First-principles data

r2SCAN gives Y2ZnRuO6 (P21/c) a volume of 12 Å^3/atom.
an optimally tuned hybrid with spin-orbit coupling predicts that K9SrMo5TcO24 (P1) has a calculated Eg of 5.9 eV.
r2SCAN predicts that ordered Ga0.6Al0.4N (Cmc21) has a calculated Eg of 3.3 eV. Measurements on Ga0.6Al0.4N (alloy, wurtzite, P63mc) find a band gap of 4.22 eV (film, 295 K, optical transmission).
r2SCAN gives Bi4OTe3IF3 (P3m1) a ρ_calc of 7.57 g/cm³, an energy relative to competing phases of 152 meV/atom and a cohesive energy (E_coh) of 2.98 eV atom⁻¹.
r²SCAN+U predicts that FeMoF6(010) (Pmn21) has a surface formation energy of 0.6 J/m².
r2SCAN gives Si3BN5 (P-62c) a ΔHf of -1.2 eV atom⁻¹.
r²SCAN+U gives ScCrO4 (I41/amd) a magnetic moment per atom of 0.2 μB per atom.
r²SCAN+U+rVV10 gives MoOBr3 (P42nm) a transport spin polarization for the optimal current direction of 0.00 %, a maximum altermagnetic splitting ΔE_max of 0.00 eV, a mean altermagnetic band splitting of 0.000 eV and an energy gain of the most stable altermagnetic configuration over the lowest non-altermagnetic one of 0.0 meV per magnetic atom.
r2SCAN predicts that LaTi4Pd2 (Pmmn) has a ΔHf of -0.4 eV atom⁻¹.
r²SCAN+rVV10 predicts that Tm5OsTe4 (I4/m) has a ρ_calc of 9.24 g/cm³, an energy relative to competing phases of 31 meV/atom and a Fermi-level density of states of 0.48 per eV per atom.
r2SCAN predicts that FeF4 (P21/c) has a ρ_calc of 3.51 g/cm³, an energy relative to competing phases of -56 meV/atom and a cohesive energy (E_coh) of 3.83 eV atom⁻¹.
r²SCAN+rVV10 predicts that GaSnTaS5 (P-1) has a ρ_calc of 4.65 g/cm³, an energy relative to competing phases of 113 meV/atom and a cohesive energy (E_coh) of 4.54 eV atom⁻¹.
PBEsol gives Sc3CrN (P-1) a site magnetic moment (max.) of 2.48 Bohr magnetons, a saturation magnetization of 0.00 T, an absolute spin polarisation at the Fermi level of 0.00 % and an energy advantage of parallel spin alignment over the best alternative arrangement of -63 meV per magnetic atom.
r²SCAN+rVV10 gives VAu4Sb3 (Cmmm) a magnetic moment per atom of 0.0 μB per atom.
r²SCAN+rVV10 predicts that Ag2Ta2Se5 (P21/m) has a volume of 22 Å^3/atom.
r2SCAN gives thorium silicate (I41/amd) a volume of 13 Å^3/atom. Experimentally, it has a volume of 13.43 Å³/atom (diffraction).
r2SCAN predicts that CuZrS2 (P3m1) has a bulk modulus B0 of 103 GPa.
r²SCAN+rVV10 gives MgNiGe3As4 (P-1) an energy relative to competing phases of 62 meV/atom.
r2SCAN predicts that YScVN3 (P3m1) has a ρ_calc of 5.48 g/cm³, an energy relative to competing phases of 136 meV/atom, a cohesive energy (E_coh) of 6.23 eV atom⁻¹ and a Fermi-level density of states of 0.07 per eV per atom.
r2SCAN predicts that the (110) surface of TaReOsAl (F-43m) has an electron work function of 4.8 eV.
r2SCAN gives TiWS4 (P63/mmc) a magnetic moment per atom of 0.0 μB per atom.
HSE06 predicts that Al6WO12 (R-3) has a ΔHf of -2.9 eV atom⁻¹.
r2SCAN predicts that Zn2WO5 (P-1) (NSP calculation) has a ΔHf of -2.0 eV atom⁻¹.
r2SCAN predicts that PdB (P21/m) has a ΔHf of -0.1 eV atom⁻¹.
r2SCAN predicts that NiPd3Cu2 (P-3m1) has a ρ_calc of 10.56 g/cm³, an energy relative to competing phases of 23 meV/atom, a cohesive energy (E_coh) of 4.19 eV atom⁻¹ and a Fermi-level density of states of 0.54 per eV per atom.
r2SCAN gives orthorhombic MnP (Pnma) a ρ_calc of 5.78 g/cm³, an energy relative to competing phases of -44 meV/atom, a cohesive energy (E_coh) of 3.87 eV atom⁻¹ and a Fermi-level density of states of 0.47 per eV per atom. Experiment gives it a density of 5.706 g/cm³ (X-ray).
PBEsol+DMFT at 600 K gives Li2CrTi3N6 (Pm) (double counting: following, bands: pbesol, kelvin: 600) a magnetic-ion contribution to the states at the poorer edge of the DMFT gap (0 if there is no gap or a wide band sets it) of 52 %.
HSE06 with spin-orbit coupling predicts that Ba2HgAs2 (Cmc21) has an Eg,dir − Eg (HSE06+SOC) of 0.00 eV and a HSE06 band gap reduction due to spin-orbit coupling of 0.04 eV.
r2SCAN gives indium suboxide (Cmcm) a ΔHf of -1.0 eV atom⁻¹.
r²SCAN+U gives V3O5 (Cmc21) an energy advantage of parallel spin alignment over the best alternative arrangement of 2 meV per magnetic atom.
HSE06 predicts that TlInSiF6 (Fm-3m) has a calculated Eg of 4.8 eV.
r2SCAN predicts that Ti6Ge5 (Ibam) has an elastic shear modulus of 93 GPa and a Young's modulus (Y) of 227 GPa.